First-principles data

We ran HSE on lithium magnesium phosphate (Pnma) and found that its formation energy per atom is -2.66 eV atom⁻¹.
We ran HSEsol on Tb<sub>4</sub>GaSbS<sub>9</sub> (Aea2) (remark: 4f levels left out) and found that its calculated bandgap is 3.02 eV. As measured, it has a band gap of 2.44 eV (orthorhombic).
We ran r²SCAN on spinel cobalt chromite (Fd-3m) and found that its atomic volume is 10.3 A^3/atom. When it is measured, the volume is 10.34 Å³/atom (diffraction).
We ran r2SCAN+D4 on W<sub>5</sub>B<sub>21</sub> (tungsten boride) (P6<sub>3</sub>/m) and found that its cell length a is 8.949 Å and its lattice parameter c is 6.329 Å.